First-principles data

H1 Mo1 O5 Rb3 (space group Cc, no. 9); HSE06; computed energy band gap: 4.8 eV
α-PbO2-type TiO2; HSE06; computed energy band gap: 4.2 eV [measured: TiO2 (Pbcn): band gap 3.18 eV (powder, nanostructure, valence-loss EELS and UV-VIS diffuse reflectance)]
H in the Cu matrix with 100 ppm Mo solute at a temperature of 240 °C; PBE; migration barrier ΔEm: 0.355 eV; trap binding energy Eb: 0.248 eV
N1 O1 Pa1 (space group P4/nmm, no. 129); r²SCAN; average volume per atom: 13 Å³ per atom
H3CO–Si(O)(O)–CH2–Si–SH dimers at +1% strain; VASP (PBE, initial state); O 1s chemical shift: -0.19 eV; Si 2p CLS (left atom): 1.45 eV; Si 2p chemical shift for the right-hand atom: 0.20 eV
MoS2 with 30% WS2, doped with 10^20.7 cm⁻³ Ta, grown at 800 °C with anion share 0.75 and 10^−4 bar of hydrogen, annealed at 675 °C; our DFT code (r²SCAN) (remark: hydrogen from H2 or its compound with the anion, whichever gives it the lower chemical potential; an upper limit); common logarithm of the compensating charge per cubic centimetre: 12
BaMg(CO3)2 (space group R-3c); HSE06+D3; E_form: -2.3 eV atom⁻¹ [measured: formation enthalpy -2351 kJ/mol (298.15 K, temperature dependence of the solubility product)]
Pt2Pb intermetallic (space group Fd-3m, no. 227); PBE; total magnetic moment per atom: 0.0 μB per atom
CsPt2Sn intermetallic (space group R-3m, no. 166); PBE; computed energy band gap: 0.0 eV
Rb4In2O3 (space group C2/m); optB86b-vdW; computed energy band gap: 0.6 eV
rock-salt YS (100) surface; r²SCAN+rVV10; E_surf: 0.8 J/m²
MoS2 with 10% WS2, doped with 10^20.7 cm⁻³ Ta, grown at 900 °C with anion share 0.7 and 10^−4 bar of hydrogen, annealed at 550 °C; VASP (PBEsol with hybrid band edges) (remark: hydrogen from H2 or its compound with the anion, whichever gives it the lower chemical potential); log10 p (cm^-3): 20.70; log10 of the solid solubility limit in atoms/cm³: 20.56; solute supersaturation Δμ: 0.179 eV
indium zirconium fluoride (InZrF7) (space group P21, no. 4); r²SCAN+rVV10; energy separation to the next band at the valence band maximum: 0.10 eV; minimum interband spacing to the next-higher band over near-edge electron states: 1.07 eV; smallest energy separation to the next band among states near the valence band maximum: 0.00 eV; energy of the lowest opposite-spin conduction state above the conduction band minimum: 0.00 eV; splitting between the spin-up and spin-down valence band maxima: 0.00 eV
niobium sulfide (NbS2) (space group R3m, no. 160); PBE; computed energy band gap: 0.0 eV [measured: NbS2 (P63/mmc): band gap 0 eV (a metal, no gap)]
niobium molybdenum oxide (Nb2Mo2O11) (space group Imm2, no. 44); r²SCAN+rVV10; total magnetic moment per atom: 0.0 μB per atom
ThGeF8 (space group P4/nbm); r²SCAN+rVV10; average volume per atom: 14 Å³ per atom
H–Si(O)(O)–S–Si–OH surface dimer (ε = −1%); PBE; E_strain + E_steric: 0.85 eV per dimer; ionisation potential: 4.65 eV
rubidium zirconium oxide (Rb2ZrO3) (space group C2/m, no. 12); r²SCAN+rVV10; E_form: -2.6 eV atom⁻¹
Cs8 O9 Sb2 (space group C2/m, no. 12); r²SCAN; E_form: -1.6 eV atom⁻¹
Si: the Si(001) surface with 1 C, 1 O and 1 H added, structure a9891e; our DFT code (PBEsol); energy change from the start: -1.72 eV
cesium zinc antimonide (CsZnSb) (space group P63/mmc, no. 194); r²SCAN+rVV10; mass per unit volume: 4.97 g cm⁻³; decomposition energy (negative if stable): -80 meV atom⁻¹; cohesive energy of the solid: 2.26 eV atom⁻¹
Be2 O4 Si1 (space group I-42d, no. 122); PBEsol; total magnetic moment per atom: 0.0 μB per atom
rubidium platinum iodide (Rb2PtI4) (space group P4/mmm, no. 123); r²SCAN+rVV10; average volume per atom: 44 Å³ per atom
cubic Cs2NaSbCl6; HSE06; computed energy band gap: 3.9 eV
InAs on AlGaSb2 at +0.25% strain, cation first; VASP (LAK) (remark: positive if it keeps its carrier in the second material); valence-band discontinuity ΔEV: 0.403 eV; ΔEc: -0.719 eV
B1 La1 S3 (space group Pna21, no. 33); r²SCAN+rVV10; mass per unit volume: 3.91 g cm⁻³; decomposition energy (negative if stable): -61 meV atom⁻¹; cohesive energy of the solid: 5.52 eV atom⁻¹
layer of silicon 19 nm thick, doped with 4×10²⁰ cm⁻³ phosphorus on a substrate with 1×10¹⁸ cm⁻³ boron and held at 1250 °C for 0.02 s with the interstitial concentration scaled by a factor of 0.4; our DFT code (PBEsol); sheet rho: 228 Ω/sq; electrically active surface concentration: 34.5 10¹⁹ cm⁻³
Br2 O2 U1 (space group R-3m, no. 166); r²SCAN+rVV10; total magnetic moment per atom: 0.0 μB per atom
GaN:Mg ([Mg] = 10^15.2 cm⁻³, growth temperature 1000 °C, anion share 1); our DFT code (r²SCAN); Fermi level at 300 K: 0.287 eV; acceptor level above the valence band maximum: 0.218 eV
CsRuCuAs2 (space group I-4m2); r²SCAN+rVV10; total magnetic moment per atom: 0.0 μB per atom
gallium-doped Si–45% Ge alloy grown at 600 °C with a dopant concentration of 10^20.22 cm⁻³; our DFT code (r²SCAN) (remark: an upper limit); common logarithm of the compensating charge per cubic centimetre: 12
magnesium copper arsenide (Mg3Cu5As4) (space group Pm, no. 6); PBE; average volume per atom: 17 Å³ per atom